First-principles data

Crystal	Space group	System	Method	Remark	Result	experiment
BaFeF5	P212121	-	r²SCAN+rVV10	-	mean atomic volume 14 Å^3/atom	BaFeF5 (P21/c): volume = 15.30 Å³/atom (diffraction)
Ca2SnBr6	R-3m	(0001) surface	r²SCAN+rVV10	-	IP 6.5 eV	-
Zr3Ru4Ga	P4/mmm, #123	single calcium impurity atom	DFT (PBEsol)	-	Ca solution energy E_sol 0.78 eV; E_sol(Ca) at the solubility limit 0.96 eV; change in crystal volume on incorporating a single calcium impurity 8.4 Å³	-
Nb3Mo2Ru(2 1 3) surface	P4/mmm, #123	-	DFT (r2SCAN)	-	WF 3.9 eV	-
ordered TlTe0.5S1.5	Pnma, #62	-	r²SCAN+rVV10	-	total magnetic moment per atom 0.0 μB/atom	-
Pr2Al2Ge(0 1 0) surface	Immm, #71	-	the study of adsorption in HSE06 (starting from r²SCAN's structures)	-	O adsorption energy (HSE06) -2.475 eV	-
CuNbS2	P6_3/mmc, #194	neutral vacant S site	DFT (r2SCAN)	-	change in net magnetic moment per vacancy 0.00 μB	-
SrPdSn3(1 1 2) surface	I4mm, #107	-	RPBE	-	ΔE_H (RPBE) 0.22 eV; ΔE_S (RPBE) -0.78 eV; RPBE adsorption energy difference E_ads(H) − E_ads(S) 1.00 eV	-
V8GaC4	C2/m	dilute Cu solute	DFT (r2SCAN)	-	Cu solution energy E_sol 0.53 eV; E_sol(Cu) at the solubility limit 0.53 eV; change in crystal volume on incorporating a single copper impurity -1.4 Å³; ΔH_sol(saturation) − ΔH_sol(elemental reference) 0.00 eV	-
Mg4ThTi5O16	Cm, #8	-	r²SCANh	-	total magnetic moment per atom 0.0 μB/atom	-
Mn6RhPt	P4/mmm	-	DFT (r2SCAN)	-	maximum local magnetic moment 3.92 μB; saturation magnetic polarisation Js 0.73 T; Fermi-level spin polarization magnitude 43 %; energy gain of the FM state over the most stable alternative spin configuration -249 meV per magnetic atom	Mn6RhPt (alloy, Pm-3m): ordered moment = 3.5 μB (for Mn, 77 K, neutron powder diffraction)
Bi24V2O41	P222, #16	-	derived from HSE06, and from the study of self-trapping (r²SCAN, with the carrier's self-interaction removed), with any spin-orbit correction	-	calculated bandgap with any SOC correction, minus the depth of the hole polaron level 1.17 eV	-
Ca4As2S	I-42d	(211) surface	DFT (r2SCAN)	-	E_surf 0.8 J/m^2	-
NaHf2N3	Cmcm	-	DFT (r2SCAN)	-	total magnetic moment per atom 0.0 μB/atom	-
InSb3Se6	P2_1/m, #11	-	r²SCAN+rVV10	-	ρ 5.73 g/cm^3; formation energy with respect to competing phases 11 meV/atom; atomisation energy per atom 3.09 eV/atom	-
AgCd2AlTe4	I-42m	-	DD-RSH-CAM with spin-orbit coupling	-	calculated band gap Eg 2.0 eV	-
ZnSnBi2	I-42d, #122	-	r²SCAN+rVV10	-	E_form 0.1 eV/atom	-
Co6Sn2B(3 3 1) surface	Fm-3m, #225	-	DFT (r2SCAN)	-	WF 4.3 eV	-
Ca4AuZn3(0 0 1) surface	Pmm2, #25	-	DFT (r2SCAN)	-	r²SCAN adsorption energy E_ads of molecularly adsorbed N2 -0.59 eV	-
Rb2LiDyBr6	Fm-3m, #225	-	r²SCAN+rVV10	4f moments left out	total magnetic moment per atom 0.0 μB/atom	-
Ni2V4O9	P-3c1, #165	-	DFT (r2SCAN)	-	mean atomic volume 10 Å^3/atom	-
AlB15As8P8	C2, #5	-	r²SCANh	-	bandgap calculated with spin–orbit coupling (SOC) 1.60 eV; ρ 4.11 g/cm^3; formation energy with respect to competing phases 90 meV/atom	-
MnFePd5Cd	P4/mmm, #123	-	DFT (r2SCAN)	-	bulk modulus 157 GPa	-
N2SeS2O2	C2/c, #15	As replacing S	the study of a defect in DD-RSH-CAM (with r²SCAN+rVV10's lattice and size correction)	-	EC − ED (DD-RSH-CAM) 2.73 eV; EA − E_VBM of the defect (DD-RSH-CAM) 1.87 eV; DD-RSH-CAM energy separation between the deepest defect level and the nearer of the VBM and CBM 1.76 eV	-
Na2MnSnO4	P2/m, #10	-	r²SCAN+U	-	E_form -2.0 eV/atom	-
Al2SeS2	Cc, #9	-	hybrid DFT (HSE06)	-	calculated lowest direct bandgap 3.21 eV; bandgap calculated with spin–orbit coupling (SOC) 3.16 eV	-
Mo5GeB2	I4/mcm, #140	-	DFT (r2SCAN)	-	total magnetic moment per atom 0.0 μB/atom	-
Ba2ZrO3(1 0 1) surface	Immm, #71	-	r²SCAN+rVV10	-	WF 2.5 eV	-
CuAsSe	Pbcn, #60	Ag replacing Se	the study of a defect in HSE06 (with r²SCAN's lattice and size correction)	-	donor level below the CBM (HSE06) 0.09 eV; acceptor transition level of the defect above the valence band maximum (HSE06) 0.56 eV; HSE06 energy separation between the deepest defect level and the nearest band edge 0.09 eV	-
Ru16Si15Sb	Fm-3m, #225	-	DFT (r2SCAN)	-	shear modulus G 119 GPa; Young's modulus 310 GPa	-
Li2SiOS2	Cmc2_1, #36	-	DFT (r2SCAN)	-	flatness of the minimum-surface-energy crystal shape 1.89; surface area fraction of the dominant form on the equilibrium crystal shape 44 %; ⟨γ⟩_Wulff 0.33 J/m^2; 5 nm particle formation energy -1.672 eV/atom	-
Ba4SnSb4	P4_2/nmc, #137	-	r²SCAN+rVV10	-	ρ 5.19 g/cm^3; formation energy with respect to competing phases 16 meV/atom; atomisation energy per atom 3.70 eV/atom	-